Computed values

## LiO2Cl (P42/ncm)
SevenNet-l3i5+D3(BJ) (machine-learned potential) results
bulk modulus: 17 GPa

## Ta4Ni3 (P6/mmm, hexagonal)
hybrid DFT (HSE06) results
bulk modulus: 227 GPa

## NiAs-type MgSe (P63/mmc, hexagonal)
optB88-vdW results
bulk modulus: 63 GPa
observed: MgSe (Fm-3m): bulk modulus = 62.8 GPa (powder, energy-dispersive X-ray diffraction under pressure)

## PtRuGeSi (Pm)
SevenNet-0 (machine-learned potential) results
remark: doubtful: it relaxed to a cell whose proportions differ from the given one's by over 8%
bulk modulus: 121 GPa

## BaNbSb2 (R-3m, rhombohedral)
PET-OMAD-S (machine-learned potential) results
bulk modulus: 59 GPa

## YAl (Cmcm, orthorhombic)
hybrid DFT (HSE06) results
remark: doubtful: it relaxed to a cell whose proportions differ from the given one's by over 8%
bulk modulus: 39 GPa

## ZnTa2O6 (P42/mnm, tetragonal)
DFT (PBEsol) results
bulk modulus: 201 GPa

## Ta2In2C (R-3m, rhombohedral)
DFT (PBEsol) results
bulk modulus: 144 GPa